Calculated properties

As2 Mg5 Te2 [#164] / r2SCAN+rVV10 / mean atomic volume: 23.2 Å^3/atom
H1 Ni1 O2 [#14] / r2SCAN+U / mean atomic volume: 7.4 Å^3/atom
Ag1 O3 P1 [#19] / DFT-PBE / mean atomic volume: 16.2 Å^3/atom; vs observed: Ag1 O3 P1 (P21/c): volume = 13.11 Å³/atom (diffraction)
Na1 Pr1 Te2 [#166] / DFT-PBE / mean atomic volume: 34.4 Å^3/atom; vs observed: Na1 Pr1 Te2 (Fd-3m): volume = 33.19 Å³/atom (diffraction)
F6 Li1 Sb1 [#148] / DFT-PBE / mean atomic volume: 14.7 Å^3/atom
As1 F6 Rb1 [#225] / r2SCAN+rVV10 / mean atomic volume: 22.8 Å^3/atom
Al3 C3 Ce1 Mg3 [#166] / DFT-r2SCAN / mean atomic volume: 15.6 Å^3/atom
H1 O2 Y1 [#186] / r2SCAN+rVV10 / mean atomic volume: 10.6 Å^3/atom
H2 O4 S1 [#15] / DFT-r2SCAN / mean atomic volume: 11.1 Å^3/atom; vs observed: volume = 11.15 Å³/atom (diffraction)
Au1 Cl4 Ga1 [#112] / DFT-r2SCAN / mean atomic volume: 28.9 Å^3/atom
Cs2CdGeS4 [C2] / DFT-PBE / mean atomic volume: 35.0 Å^3/atom
Cs1 Li1 Mn1 Se2 [#119] / r2SCAN+rVV10 / mean atomic volume: 26.3 Å^3/atom